DFT results

Formula; Space group; System; lab value; Functional; Result
CoNiAl; P3m1; (10-10) in-plane biaxial strain of -0.75%; -; PBEsol; "density of states within about 0.2 eV of the Fermi energy 1.076 states/eV per atom; Fermi-surface average of v_F 2.121 10⁵ m/s; spin polarization near the Fermi level -35.07 %; largest local spin magnetic moment μ_spin 0.998 μB; E_strain 1.313 meV per atom; mean in-plane normal stress in the tension-positive convention -2.142 GPa"
titanium mononitride (TiN); Fm-3m; keeping the ZrN lattice; -; BLYP; "density of states within about 0.2 eV of the Fermi energy 0.671 states/eV per atom; Fermi-surface average of v_F 4.838 10⁵ m/s"
MgAg4Cd2Sn; R-3m; -1.5% uniaxial strain along [0001], other dimensions held; -; TPSS; density of states within about 0.2 eV of the Fermi energy 0.265 states/eV per atom
Cr2PBr2I; Pmm2; +3% shear strain between [100] and [001]; -; LDA; "density of states within about 0.2 eV of the Fermi energy 0.310 states/eV per atom; spin polarization near the Fermi level 99.99 %; largest local spin magnetic moment μ_spin 3.587 μB"
PtAl4; I4/m; -; -; WC; density of states within about 0.2 eV of the Fermi energy 0.377 states/eV per atom
LiAg; R-3m; -; -; LDA (VWN); "density of states within about 0.2 eV of the Fermi energy 0.331 states/eV per atom; Fermi-surface average of v_F 10.07 10⁵ m/s"
BaCr2As2; I4/mmm; -; ordered moment = 1.88 μB (ThCr2Si2 type tetragonal, for Cr, 2 K, powder neutron diffraction); optB88-vdW; "density of states within about 0.2 eV of the Fermi energy 0.730 states/eV per atom; largest local spin magnetic moment μ_spin 2.576 μB"
NaFeF3; Cmcm; spins ferromagnetic; NaFeF3 (Pnma): ordered moment = 4.246 μB (for Fe, 2 K, neutron powder diffraction); PBEsol; "density of states within about 0.2 eV of the Fermi energy 0.542 states/eV per atom; spin polarization near the Fermi level -100 %; largest local spin magnetic moment μ_spin 3.396 μB"